- Al2CoRu (space group P4/mmm), shear strain of +4.5% between the [110] and [001] directions: LAK density of states N(E) averaged over approximately EF ± 0.2 eV 0.428 states/eV per atom, mean magnitude of the group velocity on the Fermi surface 5.004 10⁵ m/s, energy relative to the unstrained structure 10.96 meV/atom, shear component of the stress tensor 6.147 GPa
- CrMnC2O6 (space group R-3): PET-OMat-S (machine-learned potential) (remark: without LO-TO splitting) ω_max(Γ) 1364 1/cm
- ordered InCl0.5I0.5 (space group Amm2), (001)-plane biaxial strain: +2.4%: rVV10 average volume per atom 35.7 Å^3/atom
- PtZrS4 (space group P2/m): PBE+D3(BJ) average volume per atom 19.6 Å^3/atom
- Ca6N2SbAs (space group Fm-3m), (110)-plane biaxial strain: -1.2%: PET-OMat-S (machine-learned potential) energy relative to the unstrained structure 2.953 meV/atom, average of the two in-plane principal stresses (tension taken as positive) -1.790 GPa
- CdCl2-type NiCl2: PET-OMat-S (machine-learned potential) (remark: doubtful: it includes the strain energy of another functional's geometry) heat of formation -0.80 eV atom⁻¹; vs measured: formation enthalpy = -75.5 kcal/mol (298 K)
- NiCoWMn (space group Fmmm), (001) in-plane biaxial strain of +1.5%, no out-of-plane cell relaxation: LDA mean nearest-neighbor separation 2.412 angstrom, distance from tungsten to the closest atom in its first coordination shell 2.438 angstrom, longest W–X distance (X = first-shell neighbor) 2.758 angstrom
- TiSe (space group P63/mmc), (0001)-plane biaxial strain: +2.4%: PBEsol average volume per atom 17.0 Å^3/atom; vs measured: unstrained TiSe (P63/mmc): volume = 17.06 Å³/atom (diffraction)
- Sc3YO6 (space group R3), under uniaxial strain of +2.4% in the [0001] direction, other dimensions fixed: PBEsol electron band mass 1.54 m₀
- Hf2CSi (space group R-3m), -1% biaxial strain in the (0001) plane: PBE (remark: doubtful: the k-mesh, or the interpolation on it, may be too coarse) density of states N(E) averaged over approximately EF ± 0.2 eV 0.352 states/eV per atom, mean magnitude of the group velocity on the Fermi surface 5.781 10⁵ m/s
- HfWN (space group Cm): vdW-DF-C09 density of states N(E) averaged over approximately EF ± 0.2 eV 0.315 states/eV per atom
- GaAl5P6 (space group P31m), (0001) in-plane biaxial strain of +1.6%, no out-of-plane cell relaxation: HSE06 computed bandgap 2.47 eV
- MgZnSnO4 (space group Imma), +1% biaxial strain in the (001) plane: PBEsol (remark: doubtful) hole effective mass (harmonic mean over directions) 1.548 m₀
- Nb2CN (space group Pmm2), (100) in-plane biaxial strain of +2%, no out-of-plane cell relaxation: PBE mean nearest-neighbor separation 2.269 angstrom, distance from nitrogen to the closest atom in its first coordination shell 2.279 angstrom, longest N–X distance (X = first-shell neighbor) 2.299 angstrom
- ZnSiP2 (space group Fdd2): PBE a 7.669 angstrom, b 7.672 angstrom, cell parameter along the c axis 10.53 angstrom, mass density 3.331 g/cm^3, mean nearest-neighbor separation 2.299 angstrom; vs measured: ZnSiP2 (I-42d): density = 3.39 g/cm³ (X-ray)
- SnO, atomically thin sheet: r2SCAN electron band mass 0.55 m₀
- ScLa3O6 (space group R3), (0001)-plane biaxial strain: +1.6%: PET-OMAD-S+D3(BJ) (machine-learned potential) average volume per atom 17.2 Å^3/atom
- Ni3PdGeSi3 (space group Pm), (100) in-plane biaxial strain of +2%, no out-of-plane cell relaxation: r2SCAN density of states N(E) averaged over approximately EF ± 0.2 eV 0.287 states/eV per atom, energy relative to the unstrained structure 11.24 meV/atom, average of the two in-plane principal stresses (tension taken as positive) 6.605 GPa
- Sn3Ti5 (space group P63/mcm), (0001)-plane biaxial strain: +2.4%: PBE a 8.271 angstrom, cell parameter along the c axis 5.391 angstrom, mass density 6.192 g/cm^3, mean nearest-neighbor separation 2.791 angstrom, distance from tin to the closest atom in its first coordination shell 2.823 angstrom, longest Sn–X distance (X = first-shell neighbor) 3.248 angstrom; vs measured: unstrained Sn3Ti5 (D8_8, P63/mcm): a = 8.07, c = 5.46 Å
- CaMn2As2 (space group P-3m1), -2% biaxial strain in the (0001) plane: rSCAN maximum local spin moment 3.965 Bohr magnetons
- baddeleyite (ZrO2), (010)-plane biaxial strain: +0.8%: PBEsol average volume per atom 11.7 Å^3/atom; vs measured: unstrained ZrO2 (P21/c): volume = 11.70 Å³/atom (diffraction)
- MoSTe, atomically thin sheet, uniaxial ε = +1% along the shortest lattice translation: PBEsol (remark: doubtful) electron band mass 0.70 m₀
- GeSi3O8 (space group C2): PBE0@PBE computed smallest direct gap 7.517 eV
- AuBO2 (space group R-3m): PBE (remark: doubtful) density of states N(E) averaged over approximately EF ± 0.2 eV 0.305 states/eV per atom